crystal, symmetry, system, functional, remark, top zone-centre optical mode [cm^-1], lab value
Nb₂CoSi₂, "Immm, #71", -, HISS, without LO-TO splitting, 500, -
SrAg₂Se₂, "P-3m1, #164", -, DFT-LDA, without LO-TO splitting, 175, -
AgInSe₂, "R-3m, #166", -1.5% isotropic strain within the (11-20) plane, DFT (PBEsol), without LO-TO splitting, 167, "unstrained AgInSe2 (I-42d): highest zone-centre phonon = 219 cm⁻¹ (single crystal, polarised far-infrared reflectivity at room temperature)"
Ba₂Ag₃Ga, "Pmm2, #25", -, DFT (PBEsol), without LO-TO splitting, 165, -
BaNiF₆, "R-3, #148", -, CHGNet 0.3.0+D3(BJ) (machine-learned potential), without LO-TO splitting, 557, -
BaAu₂, "P6/mmm, #191", using the BaCu₂ cell parameters, r2SCAN meta-GGA, without LO-TO splitting, 212, -
ScCo₂Sn, "Fm-3m, #225", pressurized to 15 GPa, PET-OMat-S (machine-learned potential), without LO-TO splitting, 298, -
Mg₅ZnTe₆, "P-31m, #162", -, PET-MAD-S 1.6 (machine-learned potential), without LO-TO splitting, 288, -
cubic double perovskite Ba₂ScTaO₆, -, -, PET-MAD-S 1.6 (machine-learned potential), without LO-TO splitting, 792, -
B33 NiTi, Cmcm, -, HSE06 hybrid DFT, without LO-TO splitting, 259, -
YScN₂, "Cmmm, #65", -, DFT (PBEsol), without LO-TO splitting, 546, -
La3FeBi, R3m, "+2% biaxial strain in the (0001) plane, other dimensions held", DFT (PBEsol), without LO-TO splitting, 120, -
Li₄GaBr₅, "I4/m, #87", -, PET-OMat-S (machine-learned potential), without LO-TO splitting, 272, -
In2GaAlSb3As, P1, -, PET-MAD-S 1.6 (machine-learned potential), without LO-TO splitting, 324, -
KCu2SbSe4, I-42m, -, DFT (PBEsol), without LO-TO splitting, 228, -
Zr6Ga2FeN3, C2/m, -, DFT (PBEsol), without LO-TO splitting, 531, -